First-principles data

PET-OMAD-S (machine-learned potential) predicts that CaBe3 (space group P63/mmc, no. 194) has a V/N of 15.6 Å^3/atom. HSE06 gives SrSnF6 (space group R-3m, no. 166) a V/N of 14.1 Å^3/atom. Stillinger-Weber (force field) gives ordered Zn0.5Hg0.5S (space group P3m1, no. 156) a V/N of 22.3 Å^3/atom. SevenNet-0 (machine-learned potential) predicts that Sr2CuO3 (space group Immm, no. 71) has a V/N of 14.9 Å^3/atom. When it is measured, the volume is 14.54 Å³/atom (diffraction). MACE-MPA-0 (machine-learned potential) predicts that ordered Cs1.5Li1.5Sb (space group R-3m, no. 166) has a V/N of 39.9 Å^3/atom. MACE-MPA-0 (machine-learned potential) gives Co3Al (space group Fm-3m) a V/N of 11.5 Å^3/atom. PET-OMat-S (machine-learned potential) gives AlGaTe3 (space group Cc, no. 9) (-1% (100) biaxial strain) a V/N of 32.7 Å^3/atom. PBEsol gives IrSb2 (space group Fm-3m, no. 225) a V/N of 22.0 Å^3/atom.